Calculated properties

Calculations on Ba1 O8 Th1 V2 (space group I-4m2) with r²SCAN yield a V/N of 15.7 Å³/atom. With r2SCAN+rVV10, we obtain for Hf1 N4 Zr2 (space group Pnma) a mass per unit volume of 8.52 g cm⁻³, a signed distance to the hull of all other phases (positive above) of 45 meV atom⁻¹ and a cohesive energy of 7.27 eV atom⁻¹. Calculations on Y4Mo4O11 (space group Pbam) with r²SCAN yield a B0 of 183 GPa. With r²SCAN, we obtain for Ba1 Cu1 Sc1 Te3 (space group Cmcm) a B0 of 42 GPa. With r2SCAN+rVV10, we obtain for Hg1 P1 Sb1 Sn3 (space group P21/m) a shear modulus of 15 GPa and a Young's modulus of 39 GPa. Calculations on delafossite CuGaO2 (space group R-3m) with derived from HSE06, and from the study of doping limits (r2SCAN, against HSE06's band edges) yield a Fermi energy range ΔEF between the two doping limits of 2.51 eV. Calculations on the Cu4 Ga4 Zr3(121) surface (space group Immm) with r²SCAN yield a meta-GGA (r2SCAN) adsorption energy for *H of -0.77 eV, a meta-GGA (r2SCAN) adsorption energy for *N of -1.65 eV and a hydrogen adsorption energy minus nitrogen adsorption energy with the r2SCAN meta-GGA functional of 0.87 eV. Calculations on Gd2 K2 Sb2 Se9 (space group C2/m) with r2SCAN+rVV10 yield a magnetic moment per atom of 0.00 μB per atom. With r2SCANh, we obtain for MgSnN2 (space group Pna21) a ΔHf of -0.49 eV atom⁻¹. With r²SCAN, we obtain for layered perovskite Rb2MgF4 (anion: F) a ΔE_rxn for hydrolytic decomposition yielding HF of 0.54 eV per H₂O. With RPBE, we obtain for Cu1 Rh2 Te4 (space group Fd-3m) (remark: +4.05 eV on another face) an OOH adsorption energy (RPBE) of 3.21 eV. Calculations on the Mg6Cu16Si7-type Zr6Ni16Ge7(110) surface with RPBE (remark: on the Zr2Ni8Ge3 side of (110), C next to Ni and Zr, O to Zr) yield a dissociative chemisorption energy of CO2 with fragments on neighbouring sites at the RPBE level of -2.62 eV. Calculations on the tetragonal Cu2CdGeSe4(001) surface with r²SCAN (remark: on (001), O next to Cu, H to Se) yield a r2SCAN H2O* dissociation barrier of 1.83 eV, a dissociative adsorption barrier of gas-phase H2O (r2SCAN) of 1.45 eV, an E_ads(dissociated H2O, adjacent fragments, r2SCAN) of 1.28 eV and a H2O dissociation TS energy (r2SCAN) of 1.45 eV. With r²SCAN, we obtain for Cu_i in Hf1 Nb1 O4 (space group I41md) (remark: may include the filling of a band) an interstitial copper binding energy of -3.08 eV. With r2SCAN+rVV10, we obtain for Ga1 Ho3 S6 (space group Cmc21) a shear modulus of 36 GPa and a Young's modulus of 92 GPa. Calculations on Ba2DyBiO6 (space group C2/m) with r²SCAN yield a V/N of 15.9 Å³/atom. Experimentally, Ba2DyBiO6 (Fm-3m) has a volume of 15.81 Å³/atom (diffraction). With HSE, we obtain for Al1 In3 N4 (space group Cm) a calculated min. direct gap of 1.44 eV. With r²SCAN, we obtain for PuCu6Ga6 (space group Immm) a V/N of 14.4 Å³/atom. Calculations on the Al1 Cu2 Zr2(041) surface (space group Cmmm) with r²SCAN yield a work function Φ of 3.79 eV. With r2SCAN+rVV10, we obtain for the (102) surface of K2TeBr2Cl4 (space group P21/c) an E_surf of 0.21 J/m^2. With r2SCAN, for its lowest face, we obtain for Sr2ZnGe2O7 melilite a γs of 0.89 J/m^2 and an E_vac − E_VBM for this surface of 5.76 eV. With r2SCAN+rVV10, we obtain for the Ge2 Sb2 Zr5(100) surface (space group Cmce) an E_surf of 1.08 J/m^2. With the study of doping limits (r2SCAN+rVV10, against HSE06's band edges), we obtain for Cu2CdSiSe2S2 (space group C2) an E_CBM − E_pin for n-type doping of 1.01 eV, a p-type pinning energy relative to the VBM of 0.06 eV and a doping limit (lesser of n-type and p-type) of 0.06 eV. Calculations on Sb on Te's site in Cd3ZnTe4 (space group I-42m) with the study of a defect (r2SCAN+rVV10, against HSE06's band edges, with one trapped carrier's self-interaction removed) yield a ΔHf of the defect at EF = E_VBM + Eg/2 in its most favorable growth limit of 0.56 eV and a defect formation energy at mid-gap on the lowest-energy site under the most favorable growth conditions of 0.56 eV.